First-principles data

Q: What does PBEsol give for Rh$_3$Ni (P$\bar{6}$m2, no. 187)?
A: The crystal density is 11.84 g/cm³, the average distance from each atom to its closest neighbor is 2.572 Å, the unit-cell parameter a is 2.663 Å, the lattice parameter c is 8.389 Å and the mean distance d$_{avg}$ of the 12 nearest atoms from the Rh site is 2.641 Å.

Q: What does PBEsol give for LiBGeS$_4$ (I$\bar{4}$, no. 82)?
A: The crystal density is 2.773 g/cm³, the average distance from each atom to its closest neighbor is 2.036 Å, the unit-cell parameter a is 5.531 Å, the lattice parameter c is 8.558 Å and the S-site bond distance averaged over the first neighbor shell is 1.920 Å.

Task: estimate the PBEsol result for L12 LuAl$_3$.
Answer: crystal density 5.971 g/cm³, average distance from each atom to its closest neighbor 2.930 Å, unit-cell parameter a 4.144 Å and mean distance d$_{avg}$ of the 12 nearest atoms from the Lu site 2.930 Å
Experiment gives it a = 4.186 Å.

Q: What does PBEsol give for antifluorite potassium telluride (-2% biaxial strain in the (001) plane)?
A: The crystal density is 2.656 g/cm³, the average distance from each atom to its closest neighbor is 3.471 Å, the minimum first-shell distance around Te is 3.471 Å, the longest Te bond length in the first coordination shell is 3.471 Å and the ε$_{zz}$ (z normal to the (001) plane) is 1.617 %.
Experimentally, unstrained K2Te (fluorite, Fm-3m) has a density of 2.51 g/cm³ (X-ray).

Q: What does r²SCAN give for TiWN (P4/nmm, no. 129)?
A: The crystal density is 11.34 g/cm³, the average distance from each atom to its closest neighbor is 2.160 Å, the unit-cell parameter a is 3.036 Å, the lattice parameter c is 7.809 Å and the Ti-site bond distance averaged over the first neighbor shell is 2.151 Å.

Q: What does PBEsol give for B2 ZrRu (Pm-3m)?
A: The crystal density is 9.450 g/cm³, the average distance from each atom to its closest neighbor is 2.800 Å, the unit-cell parameter a is 3.233 Å and the mean distance d$_{avg}$ of the 8 nearest atoms from the Zr site is 2.800 Å.
When it is measured, a = 3.253 Å (diffraction).

Q: What does PBEsol give for WMoGe (R3m, no. 160)?
A: The crystal density is 12.52 g/cm³, the average distance from each atom to its closest neighbor is 2.661 Å, the unit-cell parameter a is 2.936 Å, the lattice parameter c is 18.79 Å and the mean distance d$_{avg}$ of the 6 nearest atoms from the Ge site is 2.713 Å.

Task: estimate the PBEsol result for Ti (Fm-3m).
Answer: crystal density 4.793 g/cm³, average distance from each atom to its closest neighbor 2.862 Å, unit-cell parameter a 4.048 Å and mean distance d$_{avg}$ of the 12 nearest atoms from the Ti site 2.862 Å
Experiment gives Ti (P63/mmc) a density of 4.5 g/cm³ (wire). Experiment gives Ti (fcc, Fm-3m) a = 4.116 Å (film, nanostructure, nanocrystalline, ECR plasma sputtered on NaCl, X-ray and electron diffraction).